DFT results

DFT (LDA) predicts that alpha-strontium orthophosphate (R-3m) has a K<sub>0</sub> of 110 GPa. As measured, it has a bulk modulus of 89.5 GPa (powder, room-temperature synchrotron XRD in multianvil press to 20 GPa).
rVV10 predicts that GdC2 (I4/mmm) has a ΔH<sub>f</sub> of -0.27 eV atom⁻¹. In the lab, it shows a formation enthalpy of -25 kcal/mol, or -0.361 eV/atom (298 K).
r2SCAN+D3 gives delafossite copper gallium oxide (R-3m) a ΔH<sub>f</sub> of -1.52 eV atom⁻¹.
r2SCAN-L predicts that C40 niobium disilicide (P6<sub>2</sub>22) has a ΔH<sub>f</sub> of -0.43 eV atom⁻¹. In the lab, it shows a formation enthalpy of -138 kJ/mol, or -0.477 eV/atom (298 K).